Formula & Space group & Method & Remark & ΔE$_{f}$ [eV/atom] & lab value \\
\hline
HfSn2GeO8 & Cm & vdW-DF2 & - & -2.02 & - \\
In$_{3}$GaSb$_{4}$ & P3m1, trigonal & PET-OMAD-S (machine-learned potential) & - & -0.07 & - \\
BaLaC$_{12}$ & P4/mmm, tetragonal & rev-vdW-DF2 & - & 1.46 & - \\
NbMo$_{5}$N$_{6}$ & P$\bar{3}$m1, trigonal & PBE & - & -0.52 & - \\
TiCu & P3m1, trigonal & PBEsol & - & 0.10 & TiCu (P4/nmm): formation enthalpy = -22.25 kJ/mol (calorimetry) \\
W2Mo2SeSTe6 & Pm & MACE-MPA-0 (machine-learned potential) & doubtful: it includes the strain energy of another functional's geometry & -0.31 & - \\
MgZnO$_{2}$ & R$\bar{3}$m, rhombohedral & PBEsol & doubtful: it includes the strain energy of another functional's geometry & -2.06 & - \\
LiIn$_{7}$ & P$\bar{6}$m2, hexagonal & PBE & doubtful: it includes the strain energy of another functional's geometry & -0.03 & - \\
Na$_{2}$EuCP$_{2}$ & P2$_{1}$/c, monoclinic & PBE+U & - & -0.20 & - \\
AgBaF$_{3}$ & Pm$\bar{3}$m, cubic & r²SCAN & - & -2.59 & - \\
ZnIn$_{2}$Se$_{2}$Te$_{2}$ & C2, monoclinic & PBEsol & - & -0.43 & - \\
V$_{4}$ZnC$_{3}$ & P6$_{3}$/mmc, hexagonal & PBE & - & -0.46 & - \\